formula, space group, case, functional, remark, result, experiment
ZrHf2CN2, "C2, no. 5", C2 ordering, RPBE, doubtful: it includes the strain energy of another functional's geometry, relative energy vs. Imm2 ordering 0.459 meV per atom, -
Co3Th, "R-3m, no. 166", +1% biaxial strain parallel to (0001), GGA-PBEsol, -, magnetization M 0.18 μ_B/atom, -
ordered Sn0.25Si0.75O2, "P2/m, no. 10", -1.6% biaxial strain parallel to (001), rigid-ion Morse (force field), -, V/N 9.0 Å3/atom, -
VNbSiGe, "Pmm2, no. 25", at a pressure of 10 GPa, LDA, -, average DOS within approximately ±0.2 eV of the Fermi level 0.456 states/eV per atom, -
wurtzite InSb, P63mc, +0.75% shear strain between [0001] and [11-20], GGA-PBEsol, -, theoretical Eg 0.00 eV, "unstrained InSb (ZnS type, F-43m): band gap 0.17 eV (298 K)"
GaAl2B3N6, Cm, +1.5% uniaxial strain along [010], vdW-DF-C09, -, V/N 9.1 Å3/atom, -
Hg2B2O5, "P-1, no. 2", -, GGA-PBE, -, "density 5.590 g/cc; avg. NN distance rNN 1.515 Å; a 4.075 Å; lattice constant b 7.842 Å; lattice parameter c 10.04 Å; ⟨dNN⟩ (Hg site, 6-fold coordination) 2.675 Å", -
CdSr3, "Fm-3m, no. 225", -, PW91, -, average DOS within approximately ±0.2 eV of the Fermi level 0.834 states/eV per atom; average vF 3.071 10⁵ m/s, -
AlPtW3Nb3, "R3, no. 146", -, SCAN, -, average DOS within approximately ±0.2 eV of the Fermi level 1.115 states/eV per atom, -
L10 FePd, "P4/mmm, no. 123", ↑↓↑↓ spin stacking of (110) planes, GGA-PBE, doubtful, average DOS within approximately ±0.4 eV of the Fermi level 1.531 states/eV per atom, -
CSi3, P-4m2, -, GGA-PBEsol, without LO-TO splitting, highest phonon wavenumber at q = 0 (without LO–TO splitting) 626 cm-1, -
titanium orthosilicate (TiSiO4), "P-3m1, no. 164", at a pressure of 8 GPa, r²SCAN, -, hole effective mass (harmonic mean over directions) 1.113 m_e, -
Ge3Si2C, "Imm2, no. 44", at a pressure of 15 GPa, GGA-PBE, -, theoretical Eg 0.00 eV, -
Ga3PAs2, "I-4m2, no. 119", -, GGA-PBEsol, doubtful, one-third of the trace of the high-frequency dielectric tensor 13.19; direction-averaged n(0) 3.631, -
14H-silicon carbide, -, -, GGA-PBEsol, -, a 3.079 Å; lattice parameter c 35.24 Å; density 3.223 g/cc; avg. NN distance rNN 1.885 Å; shortest interatomic distance involving Si 1.884 Å, "a = 3.08, c = 35.277 Å (diffraction); SiC (phase not stated): density 3200 kg/m³ (filament)"
ZnTe, F-43m, +1.2% biaxial strain in the (001) plane, Stillinger-Weber (force field), -, ΔE vs. the undeformed cell 1.776 meV per atom; half-trace of the in-plane stress tensor (compression negative) 0.843 GPa, -
Na6CSe, P-6m2, -, PET-OMat-S (machine-learned potential), -, lowest zone-center optical phonon frequency (negative if imaginary) 41.55 cm-1, -
GeSiO4, P321, -2.4% biaxial strain in the (0001) plane, r²SCAN, -, V/N 16.0 Å3/atom, -
MgPbCSe, R3m, -, MACE-MPA-0 (machine-learned potential), -, elastic stiffness coefficient c11 56.86 GPa; elastic stiffness coefficient c12 21.85 GPa; elastic stiffness coefficient c13 20.42 GPa; elastic stiffness coefficient c33 92.76 GPa; elastic stiffness coefficient c44 -1.37 GPa, -
C, R-3m, -2% biaxial strain in the (0001) plane, GFN1-xTB (tight binding), without LO-TO splitting, highest phonon wavenumber at q = 0 (without LO–TO splitting) 1631 cm-1, "unstrained C (diamond, Fd-3m): highest zone-centre phonon 1331 cm⁻¹ (Raman)"
CdSiNSb, "P3m1, no. 156", "under uniaxial strain of +1.5% in the [1-100] direction, other dimensions fixed", PBE+D3, -, theoretical Eg 0.00 eV, -
ordered ZnS0.5Se0.5, "P3m1, no. 156", -, PET-MAD-S 1.6 (machine-learned potential), without LO-TO splitting, highest phonon wavenumber at q = 0 (without LO–TO splitting) 294 cm-1, -
AlB2-type magnesium diboride, -, -, LDA, -, theoretical Eg 0.00 eV, "band gap 0 eV (a metal, no gap)"
hexagonal LaH3O3, -, -, GGA-PBE, -, V/N 10.4 Å3/atom, -
Li5NiOF5, P4/mmm, -, PBE+U, -, a 2.895 Å; lattice parameter c 12.35 Å, -
Mn3CoLi2O8, "R-3m, no. 166", uniaxially strained by +1% along [11-20], GGA-PBE, -, V/N 9.6 Å3/atom, -
MnPd, C2/m, at 6 GPa, GGA-PBEsol, -, largest Pd–ligand distance in the first coordination shell 2.852 Å; (V − V0)/V0 -3.635 %, -
ZnCdTe2, P-4m2, -, PBEsol+D3(BJ)+U, -, lowest zone-center optical phonon frequency (negative if imaginary) 37.79 cm-1, -
defect chalcopyrite manganese thiogallate, -, spin-paired calculation, GGA-PBEsol, -, V/N 20.0 Å3/atom, MnGa2S4 (C2/c): volume 20.77 Å³/atom (diffraction)
Al6P3As2Sb, "P3m1, no. 156", with the lattice vectors of Ga6P3As2Sb, rSCAN, -, theoretical Eg 0.67 eV, -
GaYInScN4, "P2/m, no. 10", -, LDA, -, theoretical lowest direct bandgap 0.261 eV, -
Hf2PbBaO6, "P4/mmm, no. 123", -, MACE-MPA-0 (machine-learned potential), without LO-TO splitting, highest phonon wavenumber at q = 0 (without LO–TO splitting) 737 cm-1, -